CsBiSSe (R3m, no. 160), -1.6% biaxial strain parallel to (0001); GGA-PBEsol; atomic volume 30.7 Å3/atom
COSe (R3m), +4.5% biaxial strain in the (10-10) plane; r2SCAN+D3(BJ); atomic volume 24.7 Å3/atom
Ba$_3$Zn$_4$Ge$_2$ (C2/m, no. 12); r²SCAN; atomic volume 27.9 Å3/atom
NaCdF3 (Pm-3m); GGA-PBEsol; atomic volume 16.7 Å3/atom
Sc3Ga2N5 (I-4m2); GGA-PBEsol; atomic volume 13.0 Å3/atom
Na$_2$La$_2$SbCl$_5$ (I4/mmm, no. 139), 1 GPa; vdW-DF-C09; atomic volume 31.3 Å3/atom
RbMgCrCl$_6$ (P312, no. 149), magnetic moments reversed on every other (10$\bar{1}$1) plane; GGA-PBEsol; atomic volume 27.6 Å3/atom
AuPd$_4$NiSn$_2$ (Amm2, no. 38); GGA-PBEsol; atomic volume 15.6 Å3/atom
Cs$_2$CdPbO$_4$ (P1, no. 1); GGA-PBEsol; atomic volume 17.7 Å3/atom
Ca$_2$IrNi$_3$P$_4$ (P$\bar{4}$m2, no. 115), 4 GPa; r²SCAN; atomic volume 14.3 Å3/atom
aluminum diboride (P6/mmm, no. 191); vdW-DF2; atomic volume 8.8 Å3/atom
Ta4Ti3 (P6/mmm); PET-MAD-S 1.6 (machine-learned potential); atomic volume 17.7 Å3/atom
MoAl$_5$ (R32, no. 155); MACE-MPA-0 (machine-learned potential); atomic volume 15.1 Å3/atom; vs experimental value: MoAl5 (R-3c): volume = 15.47 Å³/atom (diffraction)
KScIn$_2$Br$_6$ (R3, no. 146), R3 ordered phase, 60% dissimilar pairs; GGA-PBEsol; atomic volume 34.8 Å3/atom
K$_3$AsP$_2$ (C2/c, no. 15), -0.8% uniaxial deformation along [100]; vdW-DF; atomic volume 34.6 Å3/atom
Sr$_2$Pt$_3$AuGa$_4$ (P$\bar{4}$m2, no. 115), -1% biaxial strain parallel to (001); MACE-MPA-0 (machine-learned potential); atomic volume 20.7 Å3/atom